Calculated properties

1. monoclinic AgCu2Al3O6 (#12): GGA-PBEsol lattice constant a 14.22 Å, lattice constant b 2.861 Å, lattice constant c 6.667 Å, density 5.558 g/cm³, mean distance to the nearest neighbour 1.888 Å, β of the conventional cell 114.9 °
2. orthorhombic LaTaO4, (001) in-plane biaxial strain of +1.5%: DFT-LDA lattice constant a 3.981 Å, lattice constant b 14.69 Å, lattice constant c 5.474 Å, density 7.964 g/cm³, mean distance to the nearest neighbour 2.015 Å, shortest distance from La to its first shell of neighbours 2.347 Å; vs experimental value: LaTaO4 (Cmc21): a = 3.946, b = 14.706, c = 5.664 Å (diffraction, on the paper's own axes)
3. rhombohedral TiRuO3 (#161): DFT-LDA lattice constant a 4.730 Å, lattice constant c 15.12 Å, density 6.696 g/cm³, mean distance to the nearest neighbour 1.954 Å
4. orthorhombic ordered PbZrSe1.5Te1.5 (#38): rev-vdW-DF2 lattice constant a 6.494 Å, lattice constant b 7.492 Å, lattice constant c 13.37 Å, density 6.210 g/cm³, mean distance to the nearest neighbour 2.797 Å
5. monoclinic ordered Sn0.5Ge0.5Si2N4 (#6), (001) in-plane biaxial strain of +0.8%: GGA-PBE lattice constant a 7.949 Å, lattice constant b 3.060 Å, lattice constant c 7.944 Å, density 4.108 g/cm³, mean distance to the nearest neighbour 1.775 Å, shortest distance from Sn to its first shell of neighbours 1.957 Å
6. Ta2NiS5 (Cmcm), -0.5% biaxial strain in the (010) plane: PBE+D3(BJ) lattice constant a 3.348 Å, lattice constant b 12.03 Å, lattice constant c 14.94 Å, density 6.413 g/cm³, mean distance to the nearest neighbour 2.336 Å, shortest distance from S to its first shell of neighbours 2.207 Å; vs experimental value: Ta2NiS5 (orthorhombic, Cmcm): a = 3.415, b = 12.146, c = 15.097 Å (earlier experimental structure determination, on the paper's own axes)
7. hexagonal GeSi2C3 (#186), (11-20) in-plane biaxial strain of -2.4%: GGA-PBE lattice constant a 3.099 Å, lattice constant c 15.08 Å, density 4.293 g/cm³, mean distance to the nearest neighbour 1.873 Å, shortest distance from Si to its first shell of neighbours 1.850 Å, longest distance from Si to its first shell of neighbours 1.906 Å
8. tetragonal Ba2TiSnO6 (#123): GGA-PBE lattice constant a 5.792 Å, lattice constant c 4.115 Å, density 6.462 g/cm³, mean distance to the nearest neighbour 2.194 Å
9. triclinic Te2Se7 (#1), at p = 0.5 GPa: GGA-PBEsol lattice constant a 6.653 Å, lattice constant b 6.682 Å, lattice constant c 6.726 Å, density 5.922 g/cm³, mean distance to the nearest neighbour 2.516 Å, shortest distance from Se to its first shell of neighbours 2.471 Å
10. rhombohedral LuTlPI (#160), (0001) in-plane biaxial strain of -2.4%: PBE+D3(BJ) lattice constant a 3.945 Å, lattice constant c 25.86 Å, density 7.678 g/cm³, mean distance to the nearest neighbour 2.832 Å, shortest distance from Lu to its first shell of neighbours 2.645 Å, longest distance from Lu to its first shell of neighbours 2.645 Å
11. orthorhombic InB7P8 (#25), at p = 6 GPa: r²SCAN+D3(BJ) lattice constant a 3.227 Å, lattice constant b 6.421 Å, lattice constant c 11.58 Å, density 3.034 g/cm³, mean distance to the nearest neighbour 1.859 Å, shortest distance from B to its first shell of neighbours 1.753 Å
12. ZnGa2O4 spinel: GGA-PBEsol lattice constant a 8.352 Å, density 6.130 g/cm³, mean distance to the nearest neighbour 1.980 Å, shortest distance from Zn to its first shell of neighbours 1.973 Å, longest distance from Zn to its first shell of neighbours 1.973 Å; vs experimental value: a = 8.34 Å (H1_1 (spinel type), diffraction), density 6.1544 g/cm³
13. tetragonal CrReO6 (#123), at p = 2.5 GPa: GGA-PBE lattice constant a 3.694 Å, lattice constant c 7.372 Å, density 5.517 g/cm³, mean distance to the nearest neighbour 1.842 Å, shortest distance from Cr to its first shell of neighbours 1.847 Å, longest distance from Cr to its first shell of neighbours 1.852 Å
14. trigonal Fe2Co3Ni (#156), (11-20) in-plane biaxial strain of +3%: GGA-PBE lattice constant a 2.555 Å, lattice constant c 12.77 Å, density 8.203 g/cm³, mean distance to the nearest neighbour 2.457 Å, shortest distance from Ni to its first shell of neighbours 2.457 Å, longest distance from Ni to its first shell of neighbours 2.587 Å
15. monoclinic CdNiCl4 (#12), +2.4% [010] uniaxial strain: rVV10 lattice constant a 11.52 Å, lattice constant b 3.758 Å, lattice constant c 6.443 Å, density 3.807 g/cm³, mean distance to the nearest neighbour 2.480 Å, shortest distance from Cl to its first shell of neighbours 2.419 Å
16. monoclinic WSi3O8 (#5), -1% [001] uniaxial strain: GGA-PBEsol lattice constant a 7.910 Å, lattice constant b 6.246 Å, lattice constant c 7.903 Å, density 3.370 g/cm³, mean distance to the nearest neighbour 1.644 Å, shortest distance from W to its first shell of neighbours 1.865 Å